crystal, symmetry, method, remark, result, lab value
Ta2FeGe6, Immm, r²SCAN, -, maximum magnetic moment on an individual atom 2.29 Bohr magnetons; magnetization 0.15 T; abs(P(EF)) 9 %; E(lowest non-FM order) − E(FM) 12 meV per magnetic atom, -
HfMnMoO7, #147, r2SCAN+U+rVV10, the magnetic order is undecided, maximum magnetic moment on an individual atom 2.63 Bohr magnetons; magnetization 0.28 T; E(lowest non-FM order) − E(FM) 0.0 meV per magnetic atom, -
LiO2Ti3, #194, r²SCAN, the magnetic order is undecided, maximum magnetic moment on an individual atom 0.08 Bohr magnetons; magnetization 0.06 T; abs(P(EF)) 29 %; E(lowest non-FM order) − E(FM) 1 meV per magnetic atom, -
Co2GeNb, #225, r²SCAN, -, maximum magnetic moment on an individual atom 1.42 Bohr magnetons; magnetization 0.66 T; abs(P(EF)) 85 %; E(lowest non-FM order) − E(FM) 35 meV per magnetic atom, -
AgNiO2, #1, r²SCAN, the magnetic order is undecided, maximum magnetic moment on an individual atom 0.80 Bohr magnetons; magnetization 0.10 T; abs(P(EF)) 55 %; E(lowest non-FM order) − E(FM) 0.0 meV per magnetic atom, "AgNiO2 (2H delafossite, charge-ordered tripled cell, P6322): ordered moment = 1.552 μB (for Ni, 4 K, neutron powder diffraction)"
CoFeP, #216, r²SCAN, -, maximum magnetic moment on an individual atom 3.00 Bohr magnetons; magnetization 1.23 T; abs(P(EF)) 100 %; E(lowest non-FM order) − E(FM) 126 meV per magnetic atom, -
PrNiO3, Pnma, r2SCAN+U, 4f moments left out, maximum magnetic moment on an individual atom 1.41 Bohr magnetons; magnetization 0.21 T; abs(P(EF)) 100 %; E(lowest non-FM order) − E(FM) 39 meV per magnetic atom, -
RuOF2, Cc, r²SCAN, -, maximum magnetic moment on an individual atom 0.64 Bohr magnetons; magnetization 0.00 T; E(lowest non-FM order) − E(FM) -56 meV per magnetic atom, -